Computed values

Formula & Space group & System & experiment & Functional & Remark & Result \\
\hline
SrTiP2O8 & P-3m1 & - & SrTiP2O8 (C2/c): volume = 12.90 Å³/atom (293 K, diffraction) & HSE06 & - & mean atomic volume 13.1 Å3/atom \\
In4CuO7 & C2/m, No. 12 & cell parameters taken from Y4CuO7 & - & r2SCAN & - & mean nearest-neighbor separation 2.080 Å; mean first-shell distance ⟨R⟩ for the In site 2.268 Å \\
C10H11NTe & P-1, No. 2 & pressure: 4 GPa & - & optB88-vdW & - & calculated bandgap energy 2.40 eV \\
MoSeTe & P63mc & - & - & r2SCAN+D3(BJ) & - & hole effective mass (harmonic mean over directions) 1.061 m_e \\
BaMg2LaNi & P4/mmm & - & - & BEEF-vdW & - & DOS within ~0.2 eV of E_F 0.628 states/eV per atom \\
La2AsSe & P4/mmm, No. 123 & - & - & HSE06 & doubtful: it includes the strain energy of another functional's geometry & energy per atom referenced to the Pmmn atomic arrangement 3.737 meV per atom \\
Hf2Co6C & Fm-3m & - & - & r2SCAN & - & DOS within ~0.2 eV of E_F 0.322 states/eV per atom; electron spin polarization in an energy window around E_F -74.24 %; Voigt–Reuss–Hill shear modulus 113.7 GPa; Young's modulus E in the Hill approximation 292.9 GPa; elastic tensor component C11 351.2 GPa; elastic tensor component C12 170.2 GPa \\
U2N2Te & P-3m1, No. 164 & - & - & HSE03 & - & maximum local spin moment 1.999 μB \\
MgCu2TiTe4 & I-4, No. 82 & - & - & MACE-MPA-0 (machine-learned potential) & - & lowest ω_opt(Γ) (< 0 if imaginary) 49.17 cm⁻¹ \\
orthorhombic tridymite (SiO2) & C2221 & +0.8% biaxial strain in the (010) plane & - & rigid-ion Morse (force field) & - & strain energy 0.243 meV per atom; mean in-plane stress σ_∥ (positive = tensile) 0.315 GPa \\
Fe6GaTl & P4/mmm, No. 123 & (001) plane strained biaxially by -1.5% & - & PBEsol & - & mean atomic volume 12.5 Å3/atom \\
C6H11F6N2P & P2_1/c, No. 14 & - & - & LDA & doubtful & hole effective mass (harmonic mean over directions) 6.745 m_e \\